Calculated properties

NbNiPt (space group Pmmm), 1 + 1 superlattice by SevenNet-0 (machine-learned potential) → E$_f$ -0.46 eV atom⁻¹
ordered Na$_{0.5}$Li$_{0.5}$CaCl$_3$ (space group R3), 1 + 1 superlattice by MACE-MPA-0 (machine-learned potential) → Debye temperature from elastic constants 265.2 K
Zr$_2$C (space group P$\bar{3}$m1) by DFT-PBEsol → E$_f$ -0.65 eV atom⁻¹
LuCuSi (space group P63/mmc) by DFT-PBEsol → cell volume per atom 16.9 Å3/atom; vs measured: volume = 17.33 Å³/atom (diffraction)
CoPdB2 (space group Pmc21), 1 + 1 superlattice by DFT-PBEsol → near-Fermi-level density of states (DOS, window half-width ≈ 0.4 eV) 0.497 states/eV per atom, G$_{VRH}$ 90.85 GPa, aggregate Young's modulus Y (VRH) 244.2 GPa, highest Γ-point phonon frequency of the simulation cell 790.1 1/cm, Poisson's ratio ν$_H$ in the Hill approximation 0.344, v$_L$ (polycrystal) 6.631 km/s
FeCoRuGe (space group P3m1), 3 + 3 superlattice by DFT-PBEsol → cell volume per atom 12.2 Å3/atom
ordered SrSi$_{0.5}$Ge$_{0.5}$O$_3$ (space group P4/mmm), 1 + 1 superlattice by BEEF-vdW → cell volume per atom 10.8 Å3/atom
Ir$_2$Ni$_4$Al$_2$C (space group P4/mmm) by DFT-r2SCAN → R at 589 nm 57.82 %, refractive index at 589 nm 2.757, Im(ñ) at 589 nm 3.468, refractive index at 193 nm 2.041, Im(ñ) at 193 nm 1.732
Mg$_2$PdCu$_3$ (space group R$\bar{3}$m) by DFT-r2SCAN → near-Fermi-level density of states (DOS, window half-width ≈ 0.4 eV) 0.320 states/eV per atom
ordered Mo$_{0.5}$W$_{0.5}$Al$_5$ (space group P312), 1 + 1 superlattice by DFT-HSE06 → E$_f$ -0.23 eV atom⁻¹
Sr$_2$Mg$_4$CuAu (space group C2/m), 2 + 2 superlattice by DFT-r2SCAN → cell volume per atom 25.7 Å3/atom
IrGa (space group Pnma) by DFT (LDA) → near-Fermi-level density of states (DOS, window half-width ≈ 0.4 eV) 0.536 states/eV per atom
Ta$_4$Nb$_2$Mo$_3$W$_3$ (space group R$\bar{3}$m), 1 + 1 superlattice by WC → near-Fermi-level density of states (DOS, window half-width ≈ 0.4 eV) 0.734 states/eV per atom
Mg$_2$LiY (space group P4/mmm), 2 + 2 superlattice by DFT-r2SCAN → near-Fermi-level density of states (DOS, window half-width ≈ 0.4 eV) 0.657 states/eV per atom
Hf$_2$Ti$_2$PdCu (space group Cmmm), 1 + 1 superlattice by DFT-r2SCAN → theoretical density 9.932 g/cm3, mean nearest-neighbour (NN) spacing 2.795 angstrom, cell parameter a 4.341 angstrom, b-axis length 11.15 angstrom, c 4.300 angstrom, mean nearest-neighbour (NN) distance of hafnium for a coordination number of 12 2.935 angstrom
TiNbC (space group P$\bar{3}$m1), 2 + 2 superlattice by PBEsol+D3(BJ)-ATM → calculated band gap 0.00 eV
PdAu (space group Fd$\bar{3}$m), 2 + 2 superlattice by DFT-HSE06 → calculated band gap 0.00 eV
CrSCl, free-standing 2D crystal, two layers, parallel, Cl over Cr by DFT (LDA) (remark: doubtful) → electron affinity 5.69 eV
ordered Ta$_{0.5}$Nb$_{0.5}$S$_2$ (space group P3m1), 2 + 2 superlattice by optB88-vdW → near-Fermi-level density of states (DOS, window half-width ≈ 0.4 eV) 0.563 states/eV per atom
TaCoCu$_2$ (space group Pmmn) by DFT-r2SCAN → near-Fermi-level density of states (DOS, window half-width ≈ 0.4 eV) 0.487 states/eV per atom
Li$_2$GeTe$_3$ (space group Imm2) by TPSS → cell volume per atom 30.8 Å3/atom
HfSiO4 (space group I41/amd) by DFT-HSE06 → average electron effective mass 3.16 m_e
ordered Os$_4$Al$_{0.5}$Ga$_{0.5}$ (space group P4/n), 2 + 2 superlattice by optPBE-vdW → E$_f$ 0.14 eV atom⁻¹
AgCu6In (space group P-6m2) by TM (remark: doubtful: the k-mesh, or the interpolation on it, may be too coarse) → near-Fermi-level density of states (DOS, window half-width ≈ 0.4 eV) 0.263 states/eV per atom
WCr$_5$ (space group Cmmm) by SevenNet-0 (machine-learned potential) → compression modulus 222 GPa
In2Ga2PN2Sb (space group C2), 1 + 1 superlattice by MACE-MPA-0 (machine-learned potential) → E$_f$ -0.02 eV atom⁻¹
Ta$_2$MoFe (space group P4/mmm) by HSE12s → net magnetic moment μ 0.38 μB/atom
MgAl$_2$Se$_4$ (space group I$\bar{4}$) by DFT-PBEsol → compression modulus 36 GPa
VZnAlGa (space group Pmm2), 4 + 4 superlattice by DFT-PBEsol → E$_f$ -0.17 eV atom⁻¹
SbRh$_3$ (space group Pm$\bar{3}$m) by DFT-r2SCAN → theoretical density 11.81 g/cm3, mean nearest-neighbour (NN) spacing 2.776 angstrom, cell parameter a 3.926 angstrom, mean nearest-neighbour (NN) distance of antimony for a coordination number of 12 2.776 angstrom
LaNb2Si2C (space group P4/mmm) by DFT-r2SCAN → theoretical density 6.127 g/cm3, mean nearest-neighbour (NN) spacing 2.361 angstrom, cell parameter a 4.313 angstrom, c 5.724 angstrom, mean nearest-neighbour (NN) distance of niobium for a coordination number of 2 2.157 angstrom
Mn$_2$FeIr$_2$CoAlGa (space group P$\bar{4}$m2), 2 + 2 superlattice by PET-OMat-S (machine-learned potential) → E$_f$ -0.36 eV atom⁻¹